## rhombohedral Al₄P₃Sb (R3m)
SOGGA results
cell volume per atom: 22 Å^3/atom

## rhombohedral AlCl₃ (R3̄)
HSE06+D3 results
cell volume per atom: 23 Å^3/atom
lab value: AlCl3 (C2/m): volume = 22.09 Å³/atom (diffraction)